DFT results

At the r²SCAN level, Cd4Hg2SeTe5 in Cm, No. 8 shows an average volume per atom of 34.3 Å3/atom.
At the PET-OMat-S+D3(BJ) (machine-learned potential) level, bromoform (CHBr3) in P63 (at 8 GPa) shows an average volume per atom of 17.4 Å3/atom.
According to r2SCAN+rVV10, GeRu3 in P63/mmc, No. 194 has an average volume per atom of 13.6 Å3/atom.
According to r²SCAN, X2-Y2SiO5 in C2/c (+1.5% biaxial strain in the (010) plane) has an average volume per atom of 13.7 Å3/atom. In the lab, unstrained Y2SiO5 (C2/c) shows a volume of 13.32 Å³/atom (diffraction).
According to r²SCAN, CoNi5 in P-62m, No. 189 (+1% (0001) biaxial strain) has an average volume per atom of 10.7 Å3/atom.
According to GGA-PBEsol, CaNiSn in P4/nmm, No. 129 (-1% [001] uniaxial strain) has an average volume per atom of 21.7 Å3/atom.
At the GGA-PBEsol level, AlPtRu in Cmcm, No. 63 shows an average volume per atom of 14.0 Å3/atom.
According to SevenNet-l3i5 (machine-learned potential), BaCuO6I in P-31m has an average volume per atom of 16.0 Å3/atom.
At the r²SCAN level, Mo8Nb2Ta in C2/m, No. 12 (+1% (001) biaxial strain) shows an average volume per atom of 16.4 Å3/atom.
According to r²SCAN, Fe2Pd6V in Fmmm, No. 69 (-2% [001] uniaxial strain) (remark: doubtful) has an average volume per atom of 14.2 Å3/atom.
At the AM05 level, Al2MgP2 in P63/mmc, No. 194 shows an average volume per atom of 19.5 Å3/atom.
At the rev-vdW-DF2 level, MnCoS2 in P-4m2 shows an average volume per atom of 16.1 Å3/atom.